Calculated properties

HISS run on triclinic C18H10Cl2O2S2 [P-1], uniaxially strained by -1.2% along [100] (remark: doubtful) finished: average electron effective mass = 5.16 m_0
r2SCAN run on rhombohedral In6WO12 [R-3], uniaxially strained by +2.4% along [0001] finished: average volume per atom = 12.5 Å³/atom; vs measured: unstrained In6WO12 (R-3): volume = 12.19 Å³/atom (diffraction)
PBEsol run on tetragonal Hf3TaMn4 [P4/mmm] finished: a-axis lattice constant = 3.092 Å, lattice parameter c = 12.40 Å, theoretical density = 13.11 g cm⁻³, mean distance to the closest neighbouring atom = 2.665 Å
r2SCAN run on monoclinic Mg2TaN3 [C2/c], uniaxially strained by -0.75% along [010] finished: average electron effective mass = 0.61 m_0
PBEsol run on orthorhombic Sr2Os4GeP3 [Amm2], at the lattice parameters of Sr2Fe4GeP3 finished: average DOS within approximately ±0.2 eV of the Fermi level = 0.469 states/eV per atom
GW (G0W0@r2SCAN) run on triclinic C6H12S2 [P-1] finished: computed lowest direct bandgap = 4.984 eV
r2SCAN+rVV10+SOC run on Rb3NbSe2Te2 [Fmm2] finished: average electron effective mass = 0.99 m_0
HSE06 run on orthorhombic Mg2ZrTaN4 [Cmmm] finished: average DOS within approximately ±0.4 eV of the Fermi level = 0.094 states/eV per atom
HSE06 run on rhombohedral Sr2LaTaO6 [R-3] finished: average volume per atom = 15.2 Å³/atom
PBEsol run on orthorhombic RuNi5 [Amm2] finished: heat of formation = 0.09 eV per atom
rVV10 run on triclinic C10H6Cl2N2S2 [P-1], at p = 4 GPa (remark: without LO-TO splitting) finished: highest-frequency Γ mode without LO–TO splitting = 3193 cm-1
N12 run on Cs4Na2SbP [P-6m2] finished: computed bandgap = 0.33 eV
PBEsol+D3 run on orthorhombic ordered Ba0.5Sr0.5Pb2O3 [Amm2] (remark: doubtful: it includes the strain energy of another functional's geometry) finished: heat of formation = -1.68 eV per atom
DSH run on monoclinic InGa5P2As4 [Pm], under biaxial strain of +2.4% in the (001) plane, other dimensions fixed finished: computed bandgap = 1.12 eV
PBEsol run on Mg3FeO4 [Cmmm] (remark: not the ground state) finished: computed bandgap = 0.00 eV
HSE06 run on rhombohedral ZnSiO3 [R3c] finished: average volume per atom = 8.4 Å³/atom; vs measured: ZnSiO3 (C2/c): volume = 11.05 Å³/atom (diffraction)
HSE06 run on cubic Ba2SrIrSe6 [Fm-3m] (remark: doubtful: a missing or small moment may come from starting with too little spin, or none) finished: average DOS within approximately ±0.2 eV of the Fermi level = 1.099 states/eV per atom
MACE-MPA-0+D3(BJ) (machine-learned potential) run on trigonal HfSn2S4Se2 [P-3m1] finished: average volume per atom = 23.1 Å³/atom
r2SCAN run on spinel CdIn2O4 [Fd-3m], at p = 8 GPa finished: computed lowest direct bandgap = 1.806 eV
LDA run on CsCl-type MnRh finished: average volume per atom = 12.9 Å³/atom; vs measured: volume = 14.10 Å³/atom (diffraction)
MACE-MPA-0 (machine-learned potential) run on rhombohedral Sr3NiO4 [R-3c] finished: bulk elastic modulus = 84 GPa
PBEsol run on orthorhombic FePtPd14 [Amm2] finished: average DOS within approximately ±0.4 eV of the Fermi level = 1.464 states/eV per atom, spin polarization near EF = -14.74 %, largest atomic spin magnetic moment = 3.373 Bohr magnetons
r2SCAN+rVV10 run on triclinic C6H4S4 [P-1] finished: directional harmonic mean hole mass ⟨1/mh*⟩⁻¹ = 2.384 m_0
r2SCAN run on Mg3CdWO6 [R3m] finished: average volume per atom = 12.6 Å³/atom
SCAN run on Ta4V5 [I4/mmm] (remark: doubtful: it includes the strain energy of another functional's geometry) finished: heat of formation = 0.03 eV per atom
r2SCAN run on orthorhombic InB3P2Sb2 [Cmm2] finished: average volume per atom = 18.9 Å³/atom
sX-LDA run on rhombohedral Na5InF8 [R-3m], initial space group C2/m finished: computed lowest direct bandgap = 6.743 eV, median photon energy of the optical transitions = 15.99 eV
PET-MAD-S 1.6+D3(BJ) (machine-learned potential) run on rhombohedral Pb2Mg5S4Se3 [R3m] finished: average volume per atom = 26.8 Å³/atom
TM run on NbMo2SiN2 [P4mm] finished: average volume per atom = 12.1 Å³/atom
optB88-vdW run on Al3AsSeS2 [Cm] finished: heat of formation = -0.50 eV per atom
MS2 run on Ti2PBi [P63/mmc], on the lattice of Ti2PSb finished: average DOS within approximately ±0.2 eV of the Fermi level = 0.346 states/eV per atom
PET-MAD-S 1.6 (machine-learned potential) run on hexagonal La2O3 [P-3m1] finished: average volume per atom = 16.3 Å³/atom; vs measured: La2O3 (Ia-3): volume = 18.62 Å³/atom (diffraction)